## TiTa<sub>2</sub>Mo (F-43m), keeping the TiV<sub>2</sub>Mo lattice
r²SCAN results
e-ph coupling constant: 1.028
mean free path l<sub>e</sub> of conduction electrons at 300 K: 3.224 nm

## NbWRu₆Si₄ (I4/mmm), -1% uniaxial strain along [001]
PET-OMAD-S (machine-learned potential) results
remark: without LO-TO splitting
highest Γ-point phonon frequency: 412 cm^-1

## ScLaRu<sub>2</sub>Sn<sub>2</sub> (P4mm)
GGA-PBEsol results
formation energy: -0.5 eV atom⁻¹

## SrCu<sub>3</sub>Ag<sub>2</sub> (Imm2)
r²SCAN results
mean bond length at the Cu site for 6-fold coordination: 2.657 Å

## Rb<sub>2</sub>Zn<sub>2</sub>OSe<sub>2</sub> (C2/m), uniaxially strained by -2% along [100]
DD-r2SCANH results
theoretical E<sub>g</sub>^dir: 4.006 eV

## LuInNb<sub>2</sub>O<sub>8</sub> (Cm)
r²SCAN results
reciprocal of the direction-averaged inverse hole effective mass: 3.297 m0

## Rb<sub>2</sub>AuCuSe<sub>2</sub> (C2/m), uniaxially strained by +2% along [001]
HISS results
theoretical E<sub>g</sub>^dir: 2.748 eV

## VBr<sub>2</sub> (P-3m1)
HSE06+D3(BJ) results
maximum local spin moment: 2.694 μB

## Mg<sub>2</sub>Cd<sub>2</sub>S<sub>3</sub>Te (Cmmm)
PET-OMat-S (machine-learned potential) results
bulk modulus K: 67 GPa

## CaAgCuSi<sub>2</sub> (I-4m2), 4.5 GPa
r2SCAN-L results
cell volume per atom: 17 A^3/atom

## AuIn<sub>2</sub> (I4/mcm)
SevenNet-l3i5 (machine-learned potential) results
remark: doubtful: it relaxed to a cell whose proportions differ from the given one's by over 8%
cell volume per atom: 24 A^3/atom
measured: AuIn2 (Fm-3m): volume 22.91 Å³/atom (diffraction)

## PbTe2 (I4/mcm), +2.25% shear strain between [110] and [001]
r2SCAN+rVV10 results
theoretical bandgap: 0.0 eV

## K2Te (Fm-3m), +4.5% uniaxial strain along [001], other dimensions held
r2SCAN-L results
elastic strain energy: 6.635 meV/atom
tension-positive uniaxial stress: 1.060 GPa

## Pb<sub>2</sub>Zn<sub>2</sub>SSe<sub>3</sub> (R3m)
r2SCAN+rVV10 results
theoretical E<sub>g</sub>^dir: 1.293 eV

## CsAgSe (P6<sub>3</sub>/mmc)
PET-MAD-S 1.6 (machine-learned potential) results
cell volume per atom: 33 A^3/atom

## GaBAsSb (I2<sub>1</sub>2<sub>1</sub>2<sub>1</sub>)
GGA-PBEsol results
longitudinal wave speed c<sub>L</sub> in a polycrystal: 5.292 km s⁻¹
transverse elastic wave velocity in the polycrystal: 3.181 km s⁻¹
Debye temperature derived from elastic moduli: 386.0 K

## CaTiO<sub>3</sub> (Imma), keeping the CaSnO<sub>3</sub> lattice
GW (G₀W₀@r2SCAN) results
theoretical E<sub>g</sub>^dir: 3.473 eV
measured: unstrained CaTiO3 (orthorhombic perovskite, Pnma): smallest direct gap 3.5 eV (Gamma-Gamma, approximate)

## Na<sub>2</sub>Te (P4/nmm)
r²SCAN results
cell volume per atom: 30 A^3/atom
measured: Na2Te (Fm-3m): volume 32.42 Å³/atom (diffraction)

## CaAl<sub>2</sub>SnO<sub>6</sub> (R3)
GGA-PBEsol results
formation energy: -2.7 eV atom⁻¹

## LuNi4Ge (F-43m), on the lattice of LuNi4Sn
GGA-PBEsol results
electronic DOS in a window of about ±0.2 eV centered on the Fermi energy: 0.893 states/eV per atom
intraband plasma frequency ω<sub>p</sub> (isotropic average): 3.048 eV
direction-averaged ρλ: 14.76 10⁻¹⁶ Ω m²

## HfSiGe2O8 (Pmmm)
r²SCAN results
cell volume per atom: 10 A^3/atom

## NbMnRuIr (F-43m), +1% (111) biaxial strain
PET-OMat-S (machine-learned potential) results
elastic strain energy: 4.173 meV/atom
mean in-plane normal stress in the tension-positive convention: 4.304 GPa

## Ba<sub>3</sub>Bi<sub>2</sub>O<sub>8</sub> (R-3m)
DSH+SOC results
theoretical E<sub>g</sub>^dir: 4.341 eV

## Cd<sub>2</sub>Zn<sub>3</sub>S<sub>3</sub>Se<sub>2</sub> (Imm2), +1% (010) biaxial strain
r²SCAN results
static dielectric constant: 10

## SrPtGa (P-6m2)
r²SCAN results
cell volume per atom: 24 A^3/atom

## Sc<sub>4</sub>AgAl<sub>3</sub> (Pmmm)
PET-OMAD-S (machine-learned potential) results
formation energy: -0.4 eV atom⁻¹

## Ge<sub>2</sub>SeTe (R3m), uniaxial [1-100] strain of +3%, laterally clamped
HLE17 results
theoretical bandgap: 0.9 eV

## MgTi (Cmme)
PET-OMAD-S (machine-learned potential) results
cell volume per atom: 19 A^3/atom

## orthorhombic perovskite BiInO<sub>3</sub> (Pna2<sub>1</sub>), +1.5% (010) biaxial strain
HSE results
lowest optical phonon frequency at Γ (imaginary shown as negative): 23.52 cm^-1

## Ca<sub>3</sub>Ga<sub>2</sub>As<sub>4</sub> (C2/c)
r²SCAN results
remark: doubtful
ε<sub>∞</sub> (isotropic average): 9.717
long-wavelength index of refraction (isotropic average): 3.117

## VZnBr<sub>4</sub> (C2/m), keeping the VCdBr<sub>4</sub> lattice
PBEsol+DMFT results
largest persistent d-electron local moment in the paramagnet: 2.996 μB
maximum instantaneous local moment of a d shell: 3.082 μB

## Ti<sub>4</sub>Mo<sub>3</sub>Rh (Pmmm)
BEEF-vdW results
electronic DOS in a window of about ±0.2 eV centered on the Fermi energy: 1.202 states/eV per atom